Computed values

According to DFT-PBEsol, cubic MoAg6 in Fm-3m, no. 225 has a calculated VBM–CBM gap of 0.00 eV.

At the revPBE level, monoclinic LiAsP3O10H in C2, no. 5 shows a calculated VBM–CBM gap of 4.43 eV.

At the r2SCAN+D4 level, monoclinic SbBr3 in C2/m, no. 12 (-0.8% axial strain in the [100] direction) shows a calculated VBM–CBM gap of 2.47 eV.

At the DFT (LDA) level, monoclinic HfZrO4 in P2_1/m, no. 11 (-0.5% axial strain in the [100] direction) shows a calculated VBM–CBM gap of 4.09 eV.

According to GW (G0W0@PBEsol), trigonal ScAlN2 in P3m1, no. 156 (pressure: 8 GPa) has a calculated VBM–CBM gap of 4.39 eV.

According to DFT-HSE06, GaInN2 in R-3m has a calculated VBM–CBM gap of 1.73 eV. Experiment gives In0.5Ga0.5N (alloy, wurtzite, P63mc) a band gap of 1.75 eV (film, 295 K, optical absorption).

At the HSE06@PBE level, Li2ClI in R-3m (-2.4% biaxial strain in the (10-10) plane) shows a calculated VBM–CBM gap of 4.17 eV.

According to SCAN, a freestanding sheet of NbSn3S4Se4 has a calculated VBM–CBM gap of 0.00 eV.

At the PW91 level, CdMn4S5 in R-3m (+0.75% biaxial strain in the (0001) plane) shows a calculated VBM–CBM gap of 0.00 eV.

At the HSE06@PBE level, monoclinic WMoO4 in Cm, no. 8 (pressure: 2 GPa) shows a calculated VBM–CBM gap of 1.59 eV.

At the DFT (LDA) level, orthorhombic IrCu2Al3 in Cmmm, no. 65 (ε_biax = +3.6% in the (001) plane) shows a calculated VBM–CBM gap of 0.00 eV.

At the DFT-PBEsol level, Ca2BiTaO6 in Pmm2 shows a calculated VBM–CBM gap of 1.63 eV.